{"formula": "trigonal ordered Ta₀.₅Nb₀.₅N", "sg": "P3̄m1, No. 164", "xc": "optB88-vdW", "DOS within ~0.2 eV of EF [states/eV per atom]": 0.285, "Fermi velocity averaged over the Fermi surface [10⁵ m/s]": 4.075}
{"formula": "γ′-trinickel aluminide", "sg": "Pm3̄m, No. 221", "case": "+2% biaxial strain in the (001) plane", "xc": "LDA", "DOS within ~0.2 eV of EF [states/eV per atom]": 1.105, "Fermi velocity averaged over the Fermi surface [10⁵ m/s]": 2.135, "spin polarization ratio near the Fermi energy [%]": -19.08, "maximum site-projected spin moment [μB]": 0.159, "experiment": "unstrained Ni3Al (cubic Cu3Au type (L1_2), Pm-3m): ordered moment = 0.075 μB (for Ni, magnetisation)"}
{"formula": "tetragonal SrMoPO₂", "sg": "P4/mmm, No. 123", "case": "at 4 GPa", "xc": "MS2", "DOS within ~0.2 eV of EF [states/eV per atom]": 0.304}
{"formula": "cubic PuBi (plutonium monobismuthide)", "sg": "Fm3̄m, No. 225", "xc": "r²SCAN", "DOS within ~0.2 eV of EF [states/eV per atom]": 2.594, "Fermi velocity averaged over the Fermi surface [10⁵ m/s]": 1.225, "spin polarization ratio near the Fermi energy [%]": 93.69, "maximum site-projected spin moment [μB]": 5.073, "experiment": "ordered moment = 0.5 μB (for Pu)"}